TlAuS$_{2}$ [P4bm, tetragonal]; DFT (r2SCAN); volume: 25 Å³ per atom
CaTi$_{2}$O$_{4}$ [Cmcm, orthorhombic]; DFT (PBE); volume: 11 Å³ per atom [experimental value: volume = 10.87 Å³/atom (diffraction)]
Sm$_{2}$Tc$_{2}$O$_{6}$N [I4$_{1}$md, tetragonal]; DFT (r2SCAN); volume: 13 Å³ per atom
Pt$_{3}$Se$_{2}$Br$_{2}$ [Immm, orthorhombic]; r²SCAN+rVV10; volume: 24 Å³ per atom
CeNiGe$_{3}$ [Cmmm, orthorhombic]; DFT (r2SCAN); volume: 19 Å³ per atom
Cs2Ba2U2O9 [P1], no spin; DFT (r2SCAN); volume: 19 Å³ per atom
VClF2 [Pnma]; DFT (r2SCAN); volume: 17 Å³ per atom
jadeite-type NaAlGe2O6 [C2/c]; DFT (r2SCAN); volume: 11 Å³ per atom
LiNi2Si [Fm-3m]; DFT (LDA); volume: 10 Å³ per atom
KBaInP$_{2}$ [Ima2, orthorhombic]; DFT (PBE); volume: 31 Å³ per atom
LiCuMoO$_{4}$ [I-4, tetragonal]; DFT (PBE); volume: 14 Å³ per atom
La$_{3}$Fe$_{2}$Ti$_{2}$O$_{12}$ [R3, rhombohedral]; DFT (r2SCAN); volume: 13 Å³ per atom